First-principles data

BeAu2 (I4/mmm) by PBEsol => mass per unit volume 15.95 g/cc, average nearest-neighbour interatomic distance 2.497 Å, unit-cell edge length a 2.910 Å, cell parameter along the c axis 9.908 Å, average Be-site bond length (10 nearest neighbors) 2.580 Å
ordered Mg0.8Zn0.2O (I4/mmm) by rigid-ion Morse (force field) => shear modulus (VRH average) 102.9 GPa, Young's modulus (Voigt–Reuss–Hill average) 257.5 GPa, c11 311.7 GPa, c12 94.78 GPa, c13 108.5 GPa, c33 300.7 GPa
NbSiC2 (P3m1) by PBE => E_f 0.1 eV per atom
alpha-FeSO4 (Cmcm), spins alternating (010) planes by PBE => mass per unit volume 3.482 g/cc, average nearest-neighbour interatomic distance 1.580 Å [expt.: FeSO4 (α, CrVO4 type, Cmcm): density = 3.65 g/cm³ (powder, X-ray density)]
Ti2Cl3Br3, sheet, +2% biaxial strain in its plane by PW91 => highest spin magnetic moment among all atomic sites 0.805 μB
Pb2HfTiO6 (P4mm) by SevenNet-0 (machine-learned potential) => B_0 100 GPa
Re2S2SeTe (P3m1) by r2SCAN+D3(BJ) => DOS within ~0.2 eV of E_F 0.755 states/eV per atom
ordered Ga0.5Sc0.5N (P3m1), fixed GaAlN2 cell by PBE => average nearest-neighbour interatomic distance 1.904 Å, average Sc-site bond length (4 nearest neighbors) 1.977 Å
fluorite CdF2 by PBE => unit-cell edge length a 5.491 Å, mass per unit volume 6.033 g/cc, average nearest-neighbour interatomic distance 2.378 Å, shortest F–neighbor distance in the first coordination shell 2.378 Å, longest F–X distance (X = first-shell neighbor) 2.378 Å [expt.: a = 5.388 Å, density = 6.382 g/cm³ (293 K, given as specific gravity)]
BiSbTe2 (P3m1), +2.4% (0001) biaxial strain by PBE+D3(BJ) => unit-cell edge length a 4.465 Å, cell parameter along the c axis 22.97 Å, mass per unit volume 7.361 g/cc, average nearest-neighbour interatomic distance 3.083 Å, shortest Te–neighbor distance in the first coordination shell 3.035 Å, longest Te–X distance (X = first-shell neighbor) 3.410 Å
Ba2SrTi3O9 (Cmmm), +1.2% [100] uniaxial strain by r2SCAN => total energy per atom referenced to zero strain 1.529 meV/atom, uniaxial stress (tension positive) 3.514 GPa
CdZnSi2O6 (R3) by SevenNet-l3i5 (machine-learned potential) => E_f -2.0 eV per atom
CaMg14Zr (P-6m2) by PET-OMAD-S (machine-learned potential) => E_f 0.0 eV per atom
ScBi2FeO6 (R3), -0.75% [0001] uniaxial strain by SCAN (remark: not the ground state) => magnetic moment per atom 0.5 μB/atom
TaMo2ReS8 (P-6m2) by PBEsol => DOS within ~0.4 eV of E_F 0.386 states/eV per atom
CuZn2GaS4 (I-42m), -1% uniaxial strain along [001] by r2SCAN => frequency of the lowest Γ-point optical mode (negative values denote imaginary frequencies) 86.98 cm-1, average electronic part of the relative permittivity 6.289, direction-averaged n(0) 2.508
Zr3NbO8 (Amm2) by SevenNet-l3i5 (machine-learned potential) => frequency of the lowest Γ-point optical mode (negative values denote imaginary frequencies) 72.51 cm-1
PdPt2NiSi4 (Pm), at 8 GPa by LAK => DOS within ~0.2 eV of E_F 0.243 states/eV per atom
GaPt7 (Fm-3m), fixed LiPt7 cell by PBEsol => average nearest-neighbour interatomic distance 2.738 Å, average Ga-site bond length (12 nearest neighbors) 2.738 Å
Ga2AlPAs2 (I-4m2), -2.4% (100) biaxial strain by GFN1-xTB (tight binding) => mean atomic volume 22 Å³/atom
Sn4SSe5Te2 (P3m1) by PBE+D3 => mean atomic volume 28 Å³/atom
K2LuAuI6 (Fm-3m) by PET-OMat-S (machine-learned potential) => E_f -1.2 eV per atom
Hg2GaAlO4 (P-3m1) by MACE-MPA-0 (machine-learned potential) => shear modulus (VRH average) 41.71 GPa, Young's modulus (Voigt–Reuss–Hill average) 112.5 GPa, c11 240.2 GPa, c12 102.7 GPa, c13 40.20 GPa, c33 271.0 GPa
ScB2N3 (Cm), +0.5% biaxial strain in the (001) plane by PBE => theoretical lowest direct band-gap energy E_dir 0.711 eV